At the DFT (PBEsol) level, Ti3Sn in Pm-3m, #221 (-0.5% axial strain in the [111] direction) shows a volume of 17 Å³/atom.
According to r2SCAN+SOC, Sr3CaPt4Ga2 in C2, #5 has a volume of 23 Å³/atom.
At the vdW-DF-cx level, PO2 in C2, #5 (remark: doubtful: it relaxed to a cell whose proportions differ from the given one's by over 8%) shows a volume of 14 Å³/atom.
According to HSE03, Cu2HgSiSTe3 in Cm, #8 has a volume of 26 Å³/atom.
At the r2SCAN+rVV10+SOC level, PbSc2S4 in R-3m, #166 shows a volume of 23 Å³/atom. In experiments on PbSc2S4 (Pnma), the volume is 21.40 Å³/atom (diffraction).
At the r2SCAN-L level, CaMgGe in P4/nmm, #129 shows a volume of 23 Å³/atom.
At the DFT (r2SCAN) level, PtZrF6 in R-3, #148 (remark: doubtful: the cell's symmetry or starting geometry may have kept it from a lower structure) shows a volume of 19 Å³/atom.
At the DFT (PBEsol) level, Ba2MgS2Cl2 in I4/mmm, #139 shows a volume of 27 Å³/atom.
At the DFT (PBEsol) level, ZnSi3 in P-6m2, #187 shows a volume of 14 Å³/atom.
According to HISS, Y2ZnFe3 in R-3m, #166 (remark: doubtful) has a volume of 19 Å³/atom.
At the DFT (r2SCAN) level, TiNiGe in Pnma, #62 (under biaxial strain of +0.75% in the (001) plane) shows a volume of 14 Å³/atom.
According to DFT (PBEsol), Th2NAsO in P3m1, #156 has a volume of 19 Å³/atom.
At the SevenNet-0 (machine-learned potential) level, Ti2Pt2Ni2InAl in P-4m2, #115 (-0.5% axial strain in the [001] direction) shows a volume of 15 Å³/atom.
According to hybrid DFT (HSE06), PdSn in P63/mmc has a volume of 20 Å³/atom. In the lab, PdSn (Pnma) shows a volume of 18.74 Å³/atom (diffraction).
According to DFT (PBEsol), Sr3Al2O6 in I4/mmm, #139 (under biaxial strain of +0.8% in the (001) plane) has a volume of 13 Å³/atom.
At the DFT (r2SCAN) level, TiAuGa in F-43m, #216 shows a volume of 18 Å³/atom.